Computed values

r²SCAN+rVV10 predicts that KZr$_{2}$In$_{3}$ in I4/mmm has a magnetic moment per atom of 0.00 μ_B/atom.
r2SCAN meta-GGA predicts that BaLaPd$_{2}$ in Pmn2$_{1}$ has an enthalpy of formation of -0.70 eV atom⁻¹.
r²SCAN+rVV10 gives CsRb2As2Cl9 in P-3m1 an enthalpy of formation of -1.57 eV atom⁻¹.
r2SCAN meta-GGA gives a Ca$_{4}$Ir$_{7}$As$_{6}$(110) slab in Im$\bar{3}$m a surface formation energy of 1.17 J/m2.
r²SCAN+rVV10 predicts that CsPt$_{6}$Te$_{2}$ in Fmmm has a bulk modulus B$_{0}$ of 60 GPa.
r2SCAN meta-GGA gives Pt$_{2}$Ga$_{3}$ in P$\bar{3}$m1 a calculated band-gap energy of 0.00 eV.
HSE06 hybrid DFT predicts that InGa$_{3}$N$_{4}$ in Pmn2$_{1}$ has a calculated min. direct gap of 2.34 eV and a calculated band-gap energy (incl. SOC) of 2.34 eV. Experimentally, In0.25Ga0.75N (alloy, wurtzite, P63mc) has a band gap of 2.71 eV (film, spectroscopic ellipsometry). Experimentally, InGa3N4 (alloy, P63mc) has a band gap of 2.55 eV (film, 105 nm, 295 K, optical transmission).
r2SCAN meta-GGA predicts that the (21-30) surface of Ag2HfO3 in P63/mcm (remark: may be polar) has a surface formation energy of 0.91 J/m2.
r2SCAN meta-GGA predicts that the (221) surface of Ir6BeGa4Al in C2/m has a vacuum work function of 5.10 eV.
r²SCAN+rVV10 predicts that CdS in P63/mmc has an enthalpy of formation of -0.69 eV atom⁻¹. Experiment gives CdS (P63mc) a formation enthalpy of -161.9 kJ/mol (single crystal, 298 K).
r2SCAN meta-GGA gives the (001) surface of Mo2PdB2 in Pmmn a surface formation energy of 1.93 J/m2.
HSE06, as a correction to r²SCAN+rVV10 predicts that a Cd$_{4}$GeSi$_{3}$SbAs$_{7}$(110) slab in P1 (against: TiO2) has a HSE06 ionization potential of 5.17 eV and a HSE06 electron affinity of 4.12 eV.
r²SCAN+rVV10 gives RbK2NaMg6Sn2O12 in C2/m an enthalpy of formation of -2.42 eV atom⁻¹.
HSE06 hybrid DFT predicts that Cs16W7O29 in P1 has a calculated band-gap energy of 3.46 eV.
r2SCAN meta-GGA predicts that a LuHf$_{2}$ZrN$_{5}$(001) slab in Cmc2$_{1}$ has a surface formation energy of 1.70 J/m2.
HSE06 hybrid DFT gives Sc$_{4}$Hf$_{3}$O$_{12}$ in P$\bar{1}$ a calculated band-gap energy of 5.99 eV.